First-principles data

[r2SCAN+U] MoBrF2 (space group I41/amd): net magnetic moment μ = 0.00 μB per atom
[r²SCAN] barium magnesium cobalt oxide BaMgCo2O6 (space group P-1): cell volume per atom = 13.1 Å³/atom
[HSE06] lithium calcium tantalum oxide Li2CaTa2O7 (space group I4/mmm): calculated minimum direct band gap = 4.19 eV
[r2SCAN+U+rVV10] samarium terbium manganese oxide SmTbMn2O6 (space group Pmn2_1): enthalpy of formation = -3.05 eV/atom
[r2SCAN+rVV10] rubidium calcium lead bromide Rb2CaPbBr6 (space group C2/m): cell volume per atom = 34.3 Å³/atom
[r2SCAN+U+rVV10] strontium chromium molybdenum oxide Sr2CrMoO6 (space group I4/m): enthalpy of formation = -2.76 eV/atom
[the RPA on the volume (on PBEsol's orbitals)] rubidium lithium antimonide Rb3Li3Sb2 (space group R-3m): RPA equilibrium volume = 35.22 Å³/atom
[r2SCAN+U] Cr3O2F4 (space group P2_1/c): cell volume per atom = 11.2 Å³/atom
[r2SCAN+rVV10] potassium magnesium nitride KMgN (space group P4/nmm): enthalpy of formation = -0.41 eV/atom
[PBEsol+DMFT at 600 K, paramagnetic] lanthanum copper nickel oxide LaCu3Ni4O12 (space group Im-3), double counting: following, kelvin: 600: band gap of the paramagnetic state from DMFT = 0.0 eV, m*/m_band (DMFT) = 2.1, Sommerfeld parameter γ per f.u. in dynamical mean-field theory (DMFT) = 52.7 mJ/(mol K²), largest long-lived local moment along one axis in paramagnetic DMFT = 0.5 μ_B, maximum root-mean-square z component of the instantaneous local moment in DMFT = 1.36 μ_B
[r²SCAN] MgAu4Sn5 (space group Pmc21): enthalpy of formation = -0.20 eV/atom
[r²SCAN] sodium lithium zinc nitride NaLiZn2N2 (space group R-3m): enthalpy of formation = -0.18 eV/atom
[r2SCAN+D4] H4POBr (space group Cm): net magnetic moment μ = 0.00 μB per atom
[r²SCAN] NpCl4 (neptunium(IV) chloride) (space group I4_1/amd): enthalpy of formation = -2.14 eV/atom [measured: formation enthalpy = -2.064 eV/atom (ThCl4 type, 298 K)]
[r2SCAN+rVV10] CaP3 (calcium triphosphide) (space group P-1): cell volume per atom = 20.0 Å³/atom
[r²SCAN] monoclinic BaCO3 (space group P21/m): net magnetic moment μ = 0.00 μB per atom
[r²SCAN] sodium cadmium oxide Na2CdO2 (space group I4_1/acd): cell volume per atom = 14.2 Å³/atom
[GGA-PBE] RuSbS (space group F-43m): density = 6.37 g cm⁻³, energy relative to competing phases = 194 meV/atom, cohesive energy = 4.42 eV/atom, DOS(E_F) = 0.63 per eV per atom [measured: RuSbS (arsenopyrite type, P21/c): density = 7.76 g/cm³ (298 K, X-ray density)]
[r2SCAN+U+rVV10] LiFePO4 (space group P4/n): enthalpy of formation = -2.21 eV/atom [measured: LiFePO4 (Pnma): formation enthalpy = -1616 kJ/mol (high-temperature drop calorimetry)]
[r2SCAN+rVV10] CuIn3SnP4 (space group R3m): calculated VBM–CBM gap = 0.25 eV
[r²SCAN] thallium chromium oxide TlCr3O8 (space group C2/m): net magnetic moment μ = 0.00 μB per atom
[r²SCAN] HfV2S4 (space group P2/m): cell volume per atom = 18.3 Å³/atom
[HSE06] PbSe (lead(II) selenide) (space group I4/m): calculated minimum direct band gap = 1.79 eV [measured: PbSe (rocksalt, Fm-3m): smallest direct gap = 0.29 eV (300 K)]
[r2SCAN+U] lead manganese oxide PbMnO2 (space group Pnma): enthalpy of formation = -1.55 eV/atom
[HSE06] sodium radium cadmium arsenide Na2RaCdAs2 (space group Pmc2_1): calculated VBM–CBM gap = 0.38 eV
[r²SCAN] cesium cobalt chromium chloride CsCoCrCl6 (space group F-43m): maximum local magnetic moment = 2.84 μ_B, magnetic polarization J = 0.31 T, lowest energy among non-FM spin configurations, referenced to FM = 12 meV per magnetic atom
[r²SCAN] bridgmanite (magnesium metasilicate) (space group Pnma): G = 177 GPa, Young modulus = 432 GPa [measured: shear modulus = 184 GPa (orthorhombic perovskite); MgSiO3 (phase not stated): Young's modulus = 90 GPa (ceramic)]
[HSE06] iron chromium oxide Fe3CrO6 (space group Pc): calculated minimum direct band gap = 3.24 eV, density = 5.28 g cm⁻³, energy relative to competing phases = 7 meV/atom
[r2SCAN+rVV10] lanthanum yttrium lead carbide La4Y2Pb2C (space group I4/mmm): G = 34 GPa, Young modulus = 84 GPa
[r2SCAN+rVV10] TlBa2SbTe4 (space group C2/m): cell volume per atom = 38.0 Å³/atom
[HSE06] cesium rubidium sodium antimonide CsRbNaSb (space group F-43m): calculated VBM–CBM gap = 1.47 eV
[HSE06] LiMgBO3 (lithium magnesium borate) (space group P-1): calculated VBM–CBM gap = 6.66 eV